Formula	Symmetry	System	Functional	Remark	Atomic volume [A^3/atom]	measured
trigonal In$_{2}$Al$_{4}$P$_{3}$As$_{3}$	No. 156	-	DFT (PBEsol)	-	23.2	-
orthorhombic V$_{2}$Cu	No. 69	-	r2SCAN+SOC	-	12.6	-
chalcopyrite ZnSnN$_{2}$	-	+2% axial strain in the [001] direction	r2SCAN meta-GGA	-	13.6	-
orthorhombic Rh$_{3}$Ag	No. 65	-	DFT (PBEsol)	-	14.2	-
tetragonal SnHg$_{2}$ZnTe$_{4}$	No. 115	-	DFT (PBEsol)	-	35.0	-
monoclinic MgCu$_{2}$SiS$_{2}$Se$_{2}$	No. 5	-	WC	-	20.0	-
tetragonal AgCu$_{2}$Pt	No. 119	-	r2SCAN+SOC	-	13.9	-
Zr2PdSb3	P-4m2	-	MACE-MPA-0 (machine-learned potential)	-	22.1	-
hexagonal ZrNb$_{2}$N$_{3}$	No. 187	-	BLYP	-	11.6	-
monoclinic Sr$_{5}$MgO$_{6}$	No. 12	-	r2SCAN meta-GGA	-	15.9	-
FeSi-type CoSi	-	+3% axial strain in the [111] direction	DFT (PBEsol)	-	10.7	-
ZrFeNiSi2	I-4m2	-	r2SCAN meta-GGA	-	13.5	-
trigonal Ba$_{3}$Cu$_{2}$Cd$_{2}$As$_{4}$	No. 164	-	WC	-	25.3	-
monoclinic Na$_{2}$LaScSeS$_{3}$	No. 6	(010) in-plane biaxial strain of +1%	HSE06 hybrid DFT	-	24.0	-
rhombohedral CdAlSbS	No. 160	-	PET-OMAD-S (machine-learned potential)	-	26.8	-
BaMg3C4N8	R-3m	-	r2SCAN meta-GGA	-	12.9	-
rhombohedral Al$_{4}$BiAsSb$_{2}$	No. 160	-	r2SCAN+D3(BJ)	-	28.1	-
tetragonal Ru$_{2}$Co$_{3}$Ag	No. 123	-	r2SCAN meta-GGA	-	13.1	-
tetragonal ordered MnIn$_{0.5}$Ga$_{0.5}$	No. 123	-	rev-vdW-DF2	-	14.7	-
MgB2F8	C2/m	-	HSE06+D3(BJ)	doubtful	11.7	-
tetragonal KN3	I4/mcm	-	DFT (PBEsol)	-	16.2	volume 16.62 Å³/atom (diffraction)
Y4AsS3	I4/mmm	-	HSE06 hybrid DFT	-	21.8	-
rhombohedral GeSnO$_{3}$	No. 148	-	HSE06 hybrid DFT	-	16.9	-
tetragonal La$_{6}$MnZnN$_{2}$	No. 139	-	HSE06 hybrid DFT	doubtful	25.6	-
ZnCd5S4Te2	P1	-	r2SCAN+SOC	-	27.2	-
orthorhombic RhPt$_{2}$Zn	No. 65	(001) in-plane biaxial strain of -1.5%	HSEsol	-	13.7	-
monoclinic Cu$_{2}$GeS$_{3}$	-	(001) in-plane biaxial strain of +1.5%	HSE06 hybrid DFT	-	19.0	-
hexagonal TiN	No. 194	-	PET-MAD-S 1.6 (machine-learned potential)	-	9.9	TiN (Fm-3m): volume 9.51 Å³/atom (diffraction)
tetragonal FeIr$_{2}$Rh	No. 119	P = 6 GPa	r2SCAN meta-GGA	-	13.4	-
tetragonal ordered Si$_{1.5}$Ge$_{0.5}$C	No. 119	-	r2SCAN meta-GGA	-	13.2	-
orthorhombic PbSnSeS	No. 25	-	SevenNet-l3i5 (machine-learned potential)	-	27.9	-
monoclinic LaNi$_{2}$B$_{2}$	No. 15	-	r2SCAN+rVV10	-	13.0	-